DFT results

crystal & space group & case & theory & remark & result & lab value \\
\hline
tetragonal GaInCu2Se4 & I-4, tetragonal & - & PBE0 & - & computed band gap 1.7 eV & - \\
rhombohedral Hg4PbSe2Te3 & R3m, rhombohedral & - & DFT (r2SCAN) & without LO-TO splitting & ω_max(Γ) 152 cm⁻¹ & - \\
trigonal SnNaAs & P3m1, trigonal & - & PET-MAD-S 1.6 (machine-learned potential) & - & cell volume per atom 27 A^3/atom & - \\
CaO & F-43m & - & DFT (PBEsol) & - & ΔH_f -2.8 eV atom⁻¹ & CaO (cubic, Fm-3m): formation enthalpy = -635.1 kJ/mol (298 K) \\
monoclinic SnPb3S4 & C2/m, monoclinic & ε_biax = +1.5% in the (001) plane & DFT (PBEsol) & - & cell volume per atom 26 A^3/atom & - \\
Hg2Zn3S2Te3 & R3m & +0.5% biaxial strain in the (10-10) plane & DFT (r2SCAN) & without LO-TO splitting & ω_max(Γ) 315 cm⁻¹ & - \\
tetragonal thallium tungstate & I-42m, tetragonal & - & hybrid DFT (HSE06) & - & volumetric mass density 5.572 g/cm^3; mean nearest-neighbour distance 2.061 Å; a-axis lattice constant 6.531 Å; mean Tl-site bond distance (CN = 4) 2.773 Å & Tl2WO4 (hexagonal): density = 7.854 g/cm³ \\
tetragonal CuSrF4 & I4/mcm, tetragonal & - & HSEsol & without LO-TO splitting & ω_max(Γ) 509 cm⁻¹ & - \\
tetragonal dizirconium silicide & I4/mcm, tetragonal & - & DFT (PBEsol) & - & phonon-limited basal-plane resistivity at room temperature 28.77 μΩ·cm; phonon-induced electrical resistivity in the c direction at room temperature 11.54 μΩ·cm; electron mean free path (EMFP) at room temperature 9.794 nm & resistivity = 49.4 μΩ cm (tetragonal) \\
delafossite CoPtO2 & - & +3% shear, axes [1-100] and [11-20] & PET-OMAD-S (machine-learned potential) & - & energy relative to the unstrained structure 3.204 meV per atom; shear component of the stress tensor 3.339 GPa & - \\
rhombohedral SrBaTe2 & R-3m, rhombohedral & +3% [11-20] uniaxial strain, lateral dimensions fixed & hybrid DFT (HSE06) & - & lowest optical phonon frequency at Γ (imaginary shown as negative) 70.44 cm⁻¹ & - \\
triclinic TaSbAs & P1, triclinic & - & SOGGA & - & D(E) averaged from about 0.4 eV below to about 0.4 eV above E_F 0.164 states/eV per atom & - \\
monoclinic ThLi2Br2I4 & C2/m, monoclinic & - & TASK & doubtful & hole eff. mass (directional harmonic avg.) 1.713 m_e & - \\
trigonal Pb3Sn3Si2 & P3m1, trigonal & ε_biax = +0.5% in the (0001) plane & PET-OMat-S (machine-learned potential) & - & lowest optical phonon frequency at Γ (imaginary shown as negative) 18.03 cm⁻¹ & - \\
rhombohedral Zn5CdSe6 & R3m, rhombohedral & - & r2SCAN+rVV10 & - & ΔH_f -0.8 eV atom⁻¹ & - \\
monoclinic ZrMg2S3O & Cm, monoclinic & - & DFT (r2SCAN) & - & cell volume per atom 21 A^3/atom & - \\
La3LuCu4O4 & I4mm & - & SevenNet-l3i5 (machine-learned potential) & without LO-TO splitting & ω_max(Γ) 562 cm⁻¹ & - \\
monoclinic HgCu2GeTeS2Se & Cm, monoclinic & - & HSE12+SOC & - & computed band gap 0.9 eV & - \\
K3VO4 & I-42m & - & DFT (r2SCAN) & - & cell volume per atom 20 A^3/atom & volume = 17.82 Å³/atom (diffraction) \\
tetragonal CoHf4Si & I422, tetragonal & - & DFT (r2SCAN) & - & D(E) averaged from about 0.2 eV below to about 0.2 eV above E_F 1.013 states/eV per atom; directionally averaged bare plasma frequency 2.771 eV; ħω_p,ab 1.682 eV; Drude plasma frequency for light polarized along c 4.169 eV; ρ × λ (directional average) 18.15 10⁻¹⁶ Ω m²; product of resistivity and electron mean free path in the ab plane 36.19 10⁻¹⁶ Ω m² & - \\
orthorhombic W3S8O & Cmmm, orthorhombic & at p = 4 GPa & DFT (r2SCAN) & without LO-TO splitting & ω_max(Γ) 553 cm⁻¹ & - \\
tetragonal AlPt2Zr2Sb & I-42d, tetragonal & - & r2SCAN+rVV10 & doubtful & conduction-band effective mass 0.89 m_e & - \\
tetragonal Al3In2Sb5 & I-4m2, tetragonal & - & PET-OMAD-S (machine-learned potential) & - & ΔH_f -0.1 eV atom⁻¹ & - \\
tetragonal PtCs2H4 & I4/mmm, tetragonal & - & hybrid DFT (HSE06) & - & computed band gap 3.5 eV & - \\